Within r2SCAN, Mn4GaSi3 [R3] is found to have a volume of 12.4 Å^3/atom. NbAg3SeTe3 [R3m, no. 160] was studied in MACE-MPA-0+D3(BJ) (machine-learned potential), where its volume equals 30.4 Å^3/atom. FeGa [Pm-3m, no. 221] was studied in LDA, where its volume equals 11.2 Å^3/atom. When FeGa (R-3m) is measured, the volume is 13.33 Å³/atom (diffraction). Y3PdNiCuSi3 [P-6] (+1.2% biaxial strain in the (0001) plane) was studied in PBEsol, where its volume equals 17.4 Å^3/atom.